| formula | symmetry | case | experimental value | method | volume per atom [Å3/atom] |
|---|---|---|---|---|---|
| Bi₂HfMg | No. 166 | - | - | DFT (PBE) | 28.0 |
| B3 AlSb | - | - | volume = 28.86 Å³/atom (diffraction) | r2SCAN meta-GGA | 29.5 |
| SnZn₅ | No. 155 | external pressure of 5 GPa | - | PET-OMAD-S (machine-learned potential) | 16.1 |
| NbO₄Ti | No. 119 | ε_[001] = +3%, uniaxial | - | DFT (PBEsol) | 12.3 |
| Ge5Si3 | R3m | +0.75% uniaxial strain along [0001] | - | LAK | 22.8 |
| CrN | No. 139 | - | CrN (Fm-3m): volume = 8.92 Å³/atom (diffraction) | DFT (PBEsol) | 8.4 |
| CuWO3 | Pm-3m | - | - | MACE-MPA-0 (machine-learned potential) | 12.5 |
| CdTe₂Zn | No. 115 | - | - | DFT (PBEsol) | 30.7 |
| MgO₅Zn₄ | No. 156 | (0001) plane strained biaxially by +1% | - | MACE-MPA-0 (machine-learned potential) | 12.5 |
| HfNBr | Pmmn | at 6 GPa | HfNBr (Pmmn) at ambient pressure: volume = 21.12 Å³/atom (diffraction) | PET-OMat-S+D3(BJ) (machine-learned potential) | 18.7 |
| NdO₄Ta | No. 13 | (010) plane strained biaxially by -1% | unstrained NdO4Ta (C2/c): volume = 13.06 Å³/atom (diffraction) | PET-OMat-S (machine-learned potential) | 13.4 |
| AlHf | No. 187 | - | - | r2SCAN meta-GGA | 19.4 |